r2SCAN run on Hf₄AuGeC₂ in P6̄m2, -1.5% isotropic strain within the (0001) plane finished: volume = 15.8 Å³ per atom
MACE-MPA-0 (machine-learned potential) run on PbCd4S3Te2 in I4/mmm finished: volume = 25.9 Å³ per atom
LDA run on RuCu₃Ga₅ in I4̄m2, external pressure of 20 GPa finished: volume = 13.3 Å³ per atom
MACE-MPA-0 (machine-learned potential) run on MnPd₃Zn₄ in P4/mmm, -1% isotropic strain within the (001) plane finished: volume = 14.3 Å³ per atom
r²SCAN+SOC run on YC in F-43m finished: volume = 20.2 Å³ per atom
PBEsol run on Sr₄MgZn₃ in I4₁/amd finished: volume = 29.5 Å³ per atom
HSE06 run on Sc₄Ag₂ZnAl in R3̄m finished: volume = 19.9 Å³ per atom
r2SCAN run on Ca2AlCrF10 in P-1 finished: volume = 13.6 Å³ per atom
rVV10 run on C16H10O4S10 in P-1 finished: volume = 13.2 Å³ per atom [measured: volume = 13.41 Å³/atom (110 K, diffraction)]
r2SCAN run on Ag3GeS4 in Pmn21, -2% uniaxial strain along [001] finished: volume = 22.2 Å³ per atom
r²SCAN+rVV10 run on MnVSe3 in P21/m, +0.75% biaxial strain in the (001) plane finished: volume = 20.5 Å³ per atom
PBEsol run on PrMnTiSn₂ in I4̄m2 (remark: doubtful) finished: volume = 21.9 Å³ per atom
LDA run on C₃H₃N₃S₃ in P1̄ finished: volume = 12.0 Å³ per atom [measured: volume = 13.54 Å³/atom (173 K, diffraction)]
LDA run on Au₃In₂ in R3̄m finished: volume = 20.9 Å³ per atom
HSE06 run on Zr₃Ni₄Zn₂ in C2/m finished: volume = 15.3 Å³ per atom
PBEsol run on Sc₅Co₄Sb in P4/mmm, nonmagnetic calculation finished: volume = 16.1 Å³ per atom